DFT results

Calculations on a neutral gallium vacancy in Ga5PtCa (P4/mmm, #123) (Ga-rich chemical potentials) with r²SCAN yield a formation energy of 0.60 eV.
With r²SCAN, we obtain for CuCo16Si15 (Fm-3m, #225) a largest atomic moment of 0.92 μB, a magnetisation of 0.46 T, a size of the spin polarisation at Fermi level of 58 % and a lead of parallel spins over the best other order of 75 meV per magnetic atom.
With r²SCAN+rVV10, we obtain for Sn2AgNa2 (I4_1/amd, #141) a bulk modulus of 40 GPa.
With GGA-PBEsol, we obtain for a (01-15) slab of Ni6HfSi4 (R-3m, #166) (NM calculation) a surface energy of 2.20 J/m2.
Calculations on V4Ca3O13 (C2/c, #15) (NM calculation) with r²SCAN yield a volume of 14.3 Å³/atom.
Calculations on Mg2GaSbO6 (R3) with r²SCAN yield a density of 5.30 g/cm³, an energy above competing phases of -1 meV/atom and a cohesive energy of 4.90 eV/atom.
With r²SCAN+rVV10, we obtain for a (3 1 0) slab of SnLa5Se4 (I4/m, #87) a surface energy of 0.72 J/m2.
Calculations on SrCuO2 (Cmcm) with r²SCAN yield an elongation of the equilibrium shape of 1.1, a flatness of the equilibrium shape of 1, a share of the equilibrium shape on its main form of face of 54 %, a mean surface energy of the equilibrium shape of 0.789 J/m², a formation energy of a 5 nm particle of -1.844 eV per atom and a sphericity of the equilibrium shape of 0.87.
Calculations on HfGeSe3 (R-3) with HSE yield a computed least direct gap of 1.46 eV.
With r²SCAN+D4, we obtain for BiSbTe2S (R3m, #160) a density of 6.57 g/cm³ and an energy above competing phases of 5 meV/atom.
With r²SCAN, against HSE06's band edges, we obtain for the copper interstitial in ZrBi2O5 (Pnma, #62) a defect's donor level, below the conduction-band bottom of 0.13 eV, a defect's acceptor level, above the valence-band top of 2.27 eV and a defect's deepest level, from the nearer band edge of 0.42 eV.
With r²SCAN+U, scaled to measurement, we obtain for Ca3SrO4 (R-3m, #166) an energy of Mn²⁺'s emission from r2SCAN+U of 2.09 eV.
Calculations on GaMg2SbN4 (Pc, #7) with r²SCAN yield a binding energy of a hydrogen-like donor of 40.5 meV, an orbital radius of a hydrogen-like donor of 19.5 Å and a static permittivity that screens a point charge of 9.1.
Calculations on a (30-31) slab of Ga3Pd2La (P6/mmm, #191) with r²SCAN yield a surface energy of 1.22 J/m2.
Calculations on the fluorine interstitial in zinc carbodiimide (ZnCN2) (I-42d, #122) with the study of a defect (r²SCAN, against HSE06's band edges, with one trapped carrier's self-interaction removed) yield a defect's formation energy in mid-gap, under the growth that favours it of 1.70 eV and an interstitial's formation energy in mid-gap, from its element of -2.19 eV.
With r²SCAN+U, we obtain for ScFeLi2O4 (I-4m2, #119) a density of 3.90 g/cm³ and an energy above competing phases of 10 meV/atom.
Calculations on AuAg3La20S32 (I-4, #82) with r²SCANh yield a volume of 23.8 Å³/atom.
With r²SCAN, we obtain for Zr2YN3 (Immm, #71) a volume of 12.8 Å³/atom.
Calculations on CaScTiP3O12 (R3c, #161) with r²SCAN+U yield a formation energy of -3.07 eV/atom.
With the study of a defect (r²SCAN, against HSE06's band edges), we obtain for the magnesium interstitial in cubic barium zirconium oxide (Pm-3m, #221) a defect's formation energy in mid-gap, under the growth that favours it of 0.26 eV and an interstitial's formation energy in mid-gap, from its element of 0.21 eV.
In experiments on Sb2Te2Se (R-3m), the band gap is 0.34 eV (296 K, optical transmission). Calculations on tetradymite-type Sb2Te2Se with HSE06+D3 yield a computed least direct gap of 0.30 eV, a computed band gap with spin-orbit coupling of 0.06 eV, a density of 6.49 g/cm³ and an energy above competing phases of -8 meV/atom.
Calculations on a (0 1 3) slab of MnHfSi (Pnma, #62) with r²SCAN yield a surface energy of 2.25 J/m2.
With r²SCAN+rVV10, we obtain for ScLa3O (Pm-3m, #221) a density of 5.97 g/cm³, an energy above competing phases of 55 meV/atom, a cohesive energy of 5.20 eV/atom and a states at Fermi level of 0.81 per eV per atom.
Calculations on BiSbS3 (Pnma, #62) with r²SCAN+D4 yield a volume of 25.2 Å³/atom.